Simulation summary

Nb3TaB4 [Pm-3m], +1.6% [110] uniaxial strain, lateral dimensions fixed by r2SCAN meta-GGA => mean distance to the nearest neighbour 2.301 Å, shortest distance from B to its first shell of neighbours 2.301 Å, longest distance from B to its first shell of neighbours 2.320 Å
SnRhTa4 [I422] by MACE-MPA-0 (machine-learned potential) => formation energy 0.0 eV/atom
Pb2SrBaS4 [P2/m] by HSE06 hybrid DFT => formation energy -1.4 eV/atom
Hg4PbS5 [I-4m2] by DFT (PBEsol) => volume 27 Å³/atom
Mg4SSe3 [Amm2], ε_biax = +1.2% in the (001) plane by DFT (PBEsol) => electron effective mass 0.20 m_e
CoSr2B2O6 [C2/m], (001) in-plane biaxial strain of +3%, no out-of-plane cell relaxation by PBEsol+DMFT => calculated band gap 4.5 eV [experiment: unstrained CoSr2B2O6 (C2/m): band gap = 3.5 eV (powder, UV-vis diffuse reflectance)]
SrPbHf2O6 [Pmma], Pmma order with 33% unlike pairs by DFT (PBEsol) => median energy of the optical transitions 6.905 eV, energy relative to the Imm2 order 0.113 meV/atom
NiZnN [P4/mmm] by DFT (PBEsol) => formation energy 0.2 eV/atom